## wurtzite-stannite Cu2CdSiS4, +1.5% uniaxial strain along [010]
M05-2X results
calculated smallest direct gap: 5.060 eV
experimental value: unstrained Cu2CdSiS4 (Pmn21): optical gap = 2.52 eV (at an unstated temperature, by diffuse reflectance spectroscopy)

## ZnCdSSe [Cm, No. 8], at 1.5 GPa
r²SCAN0 results
calculated smallest direct gap: 3.148 eV
experimental value: Cd0.5Zn0.5S0.5Se0.5 (wurtzite, P63mc): band gap = 2.43 eV (film, 300 K, optical transmission)

## Sr2PtSe (strontium platinum selenide) [P4/mmm, No. 123]
PBEsol+SOC results
calculated smallest direct gap: 0.782 eV

## Al3B2As5 [Imm2, No. 44]
PBE0 results
calculated smallest direct gap: 2.202 eV

## BiGaSe3 (bismuth gallium selenide) [R3m, No. 160]
r²SCAN+rVV10 results
calculated smallest direct gap: 0.857 eV

## In2AlP3 (indium aluminum phosphide) [P3m1, No. 156]
HISS results
calculated smallest direct gap: 2.431 eV

## K6OTe2 [Fm-3m, No. 225]
TASK results
calculated smallest direct gap: 3.905 eV

## chalcopyrite-type CuPN2, +1.6% uniaxial strain along [001]
DSH results
calculated smallest direct gap: 4.531 eV